Calculated properties

Ba2AsN3 (Cmcm) | r2SCAN | V/N: 18.8 Å^3/atom
β1-trinickel silicide | r2SCAN | V/N: 10.4 Å^3/atom
Mn4GaGeW2O12 (No. 2) | r²SCAN+U | V/N: 10.5 Å^3/atom
Mn4Si2B (No. 139) | r2SCAN | V/N: 13.4 Å^3/atom
SrNiIrO6 (P-31c) | r²SCAN+U | V/N: 13.1 Å^3/atom
Gd3O4 (No. 12) | r2SCAN | V/N: 15.7 Å^3/atom
Y4Co3RuO14 (No. 166) | r²SCAN+U | V/N: 11.1 Å^3/atom
ordered In0.875Ga0.125P (No. 216) | r²SCAN+rVV10 | V/N: 24.8 Å^3/atom
lithium metaantimonate (No. 52) | r2SCAN | V/N: 10.8 Å^3/atom [experiment: volume 10.78 Å³/atom (diffraction)]
Nb3TcO10 (No. 139) | r2SCAN | V/N: 13.8 Å^3/atom
MgZrAs2Se6 (Pm) | r²SCAN+rVV10 | V/N: 24.2 Å^3/atom
LaMnHfO5 (No. 129) | r²SCAN+U | V/N: 15.3 Å^3/atom
K3SrF5 (No. 11) | r2SCAN | V/N: 18.1 Å^3/atom
Ca3ScAlSb4 (No. 62) | r2SCAN | V/N: 29.2 Å^3/atom
MgVN2 (No. 166) | PBEsol | V/N: 9.0 Å^3/atom
Ba2CuZrN3 (P-1) | r2SCAN | V/N: 20.3 Å^3/atom
Ga3VO6 (No. 146) | r²SCAN+U | V/N: 9.8 Å^3/atom
FeAlSi (No. 99) | r2SCAN | V/N: 13.6 Å^3/atom
Sc3Hf2Co2Pd4In2Sb3 (No. 119) | r²SCAN+rVV10 | V/N: 19.7 Å^3/atom
FeCoGe2 (No. 4) | r2SCAN | V/N: 12.5 Å^3/atom
Y4MnN5 (No. 156) | r2SCAN | V/N: 13.9 Å^3/atom
aluminum orthophosphate (No. 187) | SCAN | V/N: 15.0 Å^3/atom [experiment: AlPO4 (P3121): volume 12.86 Å³/atom (diffraction)]
Mg2MnAl3 (No. 166) | r2SCAN | V/N: 17.2 Å^3/atom
ScOs2BC2 (No. 194) | r2SCAN | V/N: 10.7 Å^3/atom
AuTaSbS5 (No. 6) | r²SCAN+rVV10 | V/N: 22.1 Å^3/atom
NbInSn (No. 129) | r2SCAN | V/N: 22.0 Å^3/atom
diarsenic trioxide (No. 199) | r2SCAN | V/N: 17.4 Å^3/atom [experiment: As2O3 (P21/c): volume 16.25 Å³/atom (100 K, diffraction)]
La2ZnO4 (No. 14), spin polarization neglected | r²SCAN+rVV10 | V/N: 15.1 Å^3/atom
Si3S4 (No. 5) | r²SCAN+rVV10 | V/N: 21.6 Å^3/atom
Co2Rh (No. 62) | r2SCAN | V/N: 12.0 Å^3/atom
Al3C2 (No. 164) | r2SCAN | V/N: 12.0 Å^3/atom
Cu2MnSiO4 (No. 121) | r²SCAN+U | V/N: 11.6 Å^3/atom